When CaCdAl₈O₁₄ in C2, monoclinic (+1.5% uniaxial strain along [010]) is calculated with HSE, the computed smallest direct gap is 5.107 eV.
When cubic InN (-0.8% biaxial strain in the (001) plane) is calculated with HSE, the computed smallest direct gap is 0.538 eV. In experiments on unstrained InN (zincblende, F-43m), the band gap is 0.61 eV (direct).
We ran AM05 on ordered Ga₀.₅Al₀.₅P₀.₂₅As₀.₇₅ in Pmm2, orthorhombic and found that its computed smallest direct gap is 1.239 eV.
When α-cristobalite SiO₂ in P4₁2₁2, tetragonal is calculated with DD-r²SCANH, the computed smallest direct gap is 10.50 eV. Experiment gives SiO2 (P42/mnm) an optical gap of 8.75 eV (single crystal, 290 K, optical absorption threshold).
When RbCdIrH₆ in F4̄3m, cubic is calculated with DSH, the computed smallest direct gap is 4.792 eV.
We ran SG4 on AlSBr in P3m1, trigonal and found that its computed smallest direct gap is 3.723 eV.
When 3R-MoSe₂ in R3m, rhombohedral (-1% uniaxial strain along [11-20]) is calculated with rVV10, the computed smallest direct gap is 1.410 eV. In the lab, unstrained MoSe2 (P63/mmc) shows a smallest direct gap of 1.57 eV (300 K, A exciton transition energy, exciton binding not added).
We ran MS1 on Ba₃MoO₆ in R3̄, rhombohedral and found that its computed smallest direct gap is 2.855 eV.
We ran r²SCAN on Pb3SnSe2Te2 in R3m and found that its computed smallest direct gap is 0.648 eV.
When TiSn₃S₃Se₅ in P3m1, trigonal (-0.8% uniaxial strain along [1-100]) is calculated with HSE06+D3(BJ) (remark: doubtful: the cells may differ in a second way, such as a distortion that only some of them made, so their differences needn't come from the stated change), the computed smallest direct gap is 1.132 eV.
We ran HSE on Be3Cd2Zn2Se7 in R3m and found that its computed smallest direct gap is 2.190 eV.
When Zr₂N₂Se in P6₃/mmc, hexagonal (at 12 GPa) is calculated with HSE, the computed smallest direct gap is 2.541 eV.
When TiO₂ in I4/mmm, tetragonal is calculated with evGW@r²SCAN, the computed smallest direct gap is 7.369 eV. When TiO2 (anatase, I41/amd) is measured, the smallest direct gap is 3.98 eV (experiment quoted from earlier work).
We ran WC on α-TeO₂ (-2% biaxial strain in the (110) plane) and found that its computed smallest direct gap is 2.830 eV. Measurements on unstrained TeO2 (alpha-TeO2 (paratellurite), P41212) find a smallest direct gap of 3.79 eV (powder, diffuse reflectance spectroscopy).
When wurtzite CdSe in P63mc (-1% uniaxial strain along [1-100]) is calculated with evGW@r²SCAN, the computed smallest direct gap is 1.625 eV. Measurements on unstrained CdSe (P63mc) find a band gap of 1.73 eV (bulk).
We ran HISS on CdCN₂ in I4̄2d, tetragonal and found that its computed smallest direct gap is 4.837 eV.